| Crystal | Space group | System | Method | Remark | Result | expt. |
|---|---|---|---|---|---|---|
| monoclinic Ga2 In2 S1 Se3 | Pm, monoclinic | - | EV93 | - | hole conductivity effective mass (directional harmonic mean) 0.433 m₀ | - |
| monoclinic Al1 N4 Sc1 Y2 | C2/m, monoclinic | +2% strain applied along the [010] axis | GGA-PBEsol | - | distance from yttrium to the furthest atom in its first coordination sphere 2.386 Å; mean transverse strain ε_trans -0.522 % | - |
| tetragonal Cs2 N4 Ti1 W1 | I-4, tetragonal | - | MS-PBEl | doubtful | V/N 20.8 Å³ per atom | - |
| CeZnCd | P63/mmc | - | GGA-PBEsol | - | V/N 21.2 Å³ per atom | - |
| AgPO3 | R-3 | - | r²SCAN | doubtful | hole conductivity effective mass (directional harmonic mean) 1.539 m₀ | - |
| triclinic C16H10HgN4O2 | P-1, triclinic | - | rVV10 | - | V/N 10.3 Å³ per atom | volume 10.44 Å³/atom (85 K, diffraction) |
| tetragonal Mg1 Pd4 Sb3 Sr2 | P-4m2, tetragonal | biaxially strained by +3.6% in the (100) plane | v2-sregTM | - | electronic density of states near the Fermi level (within about 0.2 eV) 0.460 states/eV per atom | - |
| monoclinic Ge1 La6 S2 Te3 | C2/m, monoclinic | +1.2% strain applied along the [010] axis | r²SCAN | - | V/N 30.9 Å³ per atom | - |
| ZrTa2C3 | Immm | - | r²SCAN | - | V/N 11.7 Å³ per atom | - |
| rhombohedral Cd1 La2 O6 Pt1 | R-3, rhombohedral | - | HSE | - | V/N 13.7 Å³ per atom | - |
| trigonal Cu1 Ir3 Pd2 | P-3m1, trigonal | at 3 gigapascals | vdW-DF-C09 | - | V/N 13.7 Å³ per atom | - |
| tetragonal As2 Ni1 Sr1 W1 | I-4m2, tetragonal | - | rMS-RPBEl | doubtful: it includes the strain energy of another functional's geometry | formation energy per atom -0.40 eV/atom | - |
| monoclinic Hf1 O8 Sn3 | C2/m, monoclinic | - | PET-OMat-S (machine-learned potential) | - | V/N 12.7 Å³ per atom | - |
| orthorhombic Cr5 Fe1 | Cmmm, orthorhombic | - | r²SCAN | doubtful: two programs disagree under PBEsol | V/N 12.5 Å³ per atom | - |
| Ag4WO5 | I4/m | -2% biaxial strain in the (001) plane | r²SCAN | - | a-axis lattice constant 8.336 Å; unit-cell edge length c 3.856 Å; crystal density 8.618 g/cm³; average nearest-neighbor distance 2.069 Å; shortest O nearest-neighbour distance 1.923 Å; distance from oxygen to the furthest atom in its first coordination sphere 1.928 Å | - |
| HfMo2Si3C6 | P3m1 | - | OFR2 | doubtful: it includes the strain energy of another functional's geometry | formation energy per atom 0.02 eV/atom | - |
| tetragonal Be1 Ca3 N2 O1 | P4/mmm, tetragonal | - | HISS | - | electron effective mass m* 0.41 m₀ | - |
| RuCuZn2 | P4/mmm | - | PET-OMAD-S (machine-learned potential) | - | stiffness matrix element C44 120.7 GPa; ν_VRH 0.304; isotropic aggregate VP 5.282 km/s; transverse wave speed cT in a polycrystalline solid 2.804 km/s; Debye temperature from elastic constants 399.9 K | - |
| Pt3AgIn2 | P4/mmm | - | r²SCAN | - | V/N 17.2 Å³ per atom | - |
| Sc2CoSn | P4/mmm | - | DFT-LDA | - | V/N 17.6 Å³ per atom | - |
| tetragonal C4 Cr4 Sc1 | I4/m, tetragonal | +0.5% strain applied along the [110] axis | r²SCAN | - | V/N 10.3 Å³ per atom | - |
| tetragonal As2 Cu1 Tb1 | P4/nmm, tetragonal | - | GGA-PBEsol | - | calculated band gap 0.00 eV | - |
| LaGa2 | P6/mmm | +2% uniaxial strain along [1-100] | GGA-PBEsol | - | electronic density of states near the Fermi level (within about 0.2 eV) 0.569 states/eV per atom; average band velocity magnitude at EF 4.419 10⁵ m/s; ΔE vs. the undeformed cell 4.161 meV atom⁻¹; uniaxial normal stress (compression negative) 2.887 GPa | - |
| Bi2Se2Te | Pm | - | PET-OMAD-S+D3(BJ) (machine-learned potential) | - | incompressibility 45 GPa | - |
| Zr6GeP2 | P-62m | - | BEEF-vdW | doubtful: it includes the strain energy of another functional's geometry | formation energy per atom -0.91 eV/atom | - |
| AlB2 | P6/mmm | - | HSE12 | - | electronic density of states near the Fermi level (within about 0.2 eV) 0.101 states/eV per atom | - |
| cubic Co4 Ir1 Ta1 | F-43m, cubic | - | HSE | - | calculated band gap 0.00 eV | - |
| β-Li3N | P63/mmc | - | DFT-LDA | - | electron effective mass m* 0.32 m₀ | - |
| hexagonal Br3 Cs1 Pd1 | P6_3/mmc, hexagonal | - | MACE-MPA-0 (machine-learned potential) | - | lowest q = 0 optical phonon frequency ν_opt (minus sign if imaginary) 24.95 cm^-1 | - |
| trigonal Al1 As2 In2 Sb1 | P-3m1, trigonal | - | PET-OMAD-S (machine-learned potential) | - | formation energy per atom -0.08 eV/atom | - |
| MgCu2SiS4 | Pmn21 | +1% biaxial strain in the (001) plane, other dimensions held | r²SCAN0 | - | calculated band gap 3.99 eV | unstrained MgCu2SiS4 (Pmn21): band gap 3.2 eV (powder, UV/Vis/NIR diffuse reflectance) |
| tetragonal Co5 Nb1 Ti4 | P4/mmm, tetragonal | - | SevenNet-0 (machine-learned potential) | - | lowest q = 0 optical phonon frequency ν_opt (minus sign if imaginary) 38.84 cm^-1 | - |